AlCuNiMo in F-43m, #216, in the TiNiCuAl lattice | DFT-LDA | mean density of states in a window of roughly ±0.2 eV centred on E_F 1.300 states/eV per atom | mean carrier speed at the Fermi energy 2.146 10⁵ m/s | largest atomic spin magnetic moment 0.000 μB
Lu2O2S in P63/mmc | hybrid DFT (HSE06) | computed lowest direct bandgap 4.081 eV; vs expt.: Lu2O2S (P-3m1): optical gap 4.48 eV (at an unstated temperature, by diffuse reflectance, on a powder)
MoCo3 in P63/mmc, on the lattice of MoRh3 | OFR2 | mean density of states in a window of roughly ±0.2 eV centred on E_F 0.970 states/eV per atom | spin polarization around the Fermi energy 12.34 % | largest atomic spin magnetic moment 0.902 μB
ZrNbN2 in P4/mmm, +1.12% shear strain between [110] and [001] | DFT (r2SCAN) (remark: without LO-TO splitting) | maximum zone-center phonon frequency (no LO-TO splitting) 516 cm⁻¹
rock-salt zirconium nitride in Fm-3m, #225, (111)-plane biaxial strain: +1.5% | DFT (r2SCAN) | cell length a 4.613 Å | mass density 7.126 g/cm3 | mean distance to the closest neighbouring atom 2.306 Å | shortest N nearest-neighbour distance 2.306 Å | maximum distance from N to its first-shell neighbors 2.306 Å | perpendicular strain ε_⊥ along the (111) normal -1.299 %; vs expt.: unstrained ZrN (NaCl type, Fm-3m): density 7.349 g/cm³ (X-ray density); unstrained ZrN (cubic, Fm-3m): a = 4.619 Å
In5N4As in I-4m2, #119 | PET-OMAD-S (machine-learned potential) | G_VRH 32.41 GPa | polycrystalline Young's modulus (Hill) 88.37 GPa | C11 151.0 GPa | C12 76.38 GPa | C13 95.10 GPa | C33 134.4 GPa
ZrHgAg2STe3 in Cm, #8 | PET-OMAD-S (machine-learned potential) (remark: without LO-TO splitting) | maximum zone-center phonon frequency (no LO-TO splitting) 355 cm⁻¹
magnesium orthosilicate in P-3m1, #164 | DFT (r2SCAN) | enthalpy of formation -3.06 eV per atom; vs expt.: Mg2SiO4 (Pnma): formation enthalpy -2174 kJ/mol (298 K)
LiCa2SrBa in P4/mmm, #123, in the BaSrCa2Cu lattice | DFT (PBEsol) | ρλ along the c-axis 28.53 10⁻¹⁶ Ω m²
Ca6Pb2NF in Fm-3m | DFT (r2SCAN) | conduction-band effective mass 0.09 m₀
MoNb2TaP4 in Pmm2, #25 | hybrid DFT (HSE06) | enthalpy of formation -1.04 eV per atom
L10 PdMn in P4/mmm, #123, uniaxial strain ε = +3% along [001] | DFT (r2SCAN) | magnetic moment per atom 0.00 μ_B/atom
WMgSrBaO6 in F-43m, #216 | hybrid DFT (HSE06) | computed lowest direct bandgap 4.427 eV
PtLaSb in I4_1md, #109 | DFT (PBEsol) | mean density of states in a window of roughly ±0.2 eV centred on E_F 0.565 states/eV per atom | G_VRH 22.82 GPa | polycrystalline Young's modulus (Hill) 63.76 GPa | C11 134.0 GPa | C12 76.18 GPa | C13 85.24 GPa
wurtzite magnesium telluride, uniaxial strain ε = -2% along [11-20] | hybrid DFT (HSE06) | computed bandgap energy 3.26 eV; vs expt.: unstrained MgTe (β, wurtzite, P63mc): band gap 3.49 eV (direct)
ordered Mg0.875Zn0.125O in Cmmm, #65 | WC (remark: doubtful: it includes the strain energy of another functional's geometry) | enthalpy of formation -2.80 eV per atom
InPd in R-3m, #166 | PET-OMAD-S (machine-learned potential) | V/N 17.1 Å^3/atom
YAgSe2 in P-3m1 | DFT (PBEsol) | conduction-band effective mass 0.42 m₀
Pt3Te2Se4 in Cm, #8 | rVV10 | V/N 23.3 Å^3/atom
BiAg5F8 in C2/m, #12, in the Ag5InF8 lattice | DFT (PBEsol) (remark: without LO-TO splitting) | maximum zone-center phonon frequency (no LO-TO splitting) 403 cm⁻¹
tin monoxide in Pmn2_1, #31, (001)-plane biaxial strain: -2% | DFT-LDA (remark: doubtful: it relaxed to a cell whose proportions differ from the given one's by over 8%) | min. optical phonon freq. at Γ (imag. as negative) 100.3 cm⁻¹
SnTi2AsTe2 in P-4m2, #115 | HSE06+D3(BJ) | C33 224.7 GPa | C44 59.24 GPa | ν_VRH 0.280
CoSe2 in Pnnm, on the lattice of CoTe2 | DFT (PBEsol) | magnetic moment per atom 0.29 μ_B/atom
K2SeCl4 in I4/mmm, #139 | vdW-DF2 (remark: doubtful) | conduction-band effective mass 0.83 m₀
Ca2SnS3 in P-3m1 | MS1 | conduction-band effective mass 0.38 m₀
IrMo2Si3 in P4/mmm, #123 | LDA (VWN) | mean density of states in a window of roughly ±0.2 eV centred on E_F 0.617 states/eV per atom
Au3AgTa4Zr4 in I4mm, #107 | PET-OMAD-S (machine-learned potential) | G_VRH 51.25 GPa | polycrystalline Young's modulus (Hill) 137.4 GPa | highest Γ-point phonon frequency of the simulation cell 197.4 cm⁻¹ | ΔE_mix vs. P4/nmm ZrTaAg and P4/nmm ZrTaAu -4.079 meV atom⁻¹ | ν_VRH 0.341 | isotropic aggregate V_P 4.000 km/s
Bi2As3P3S12 in Pm, #6 | r2SCAN+D3(BJ) | highest Γ-point phonon frequency of the simulation cell 497.2 cm⁻¹
kesterite-type copper zinc germanium sulfide | hybrid DFT (HSE06) (remark: without LO-TO splitting) | maximum zone-center phonon frequency (no LO-TO splitting) 382 cm⁻¹
Al2InN3 in P3m1, #156, +2% [0001] uniaxial strain, lateral dimensions fixed | WC | computed bandgap energy 0.91 eV
Sr4SbTe2Cl in I4/mmm, #139 | DFT-LDA | V/N 33.4 Å^3/atom
Na2H4O2BrI in Pmm2 | MACE-MPA-0 (machine-learned potential) | enthalpy of formation -1.35 eV per atom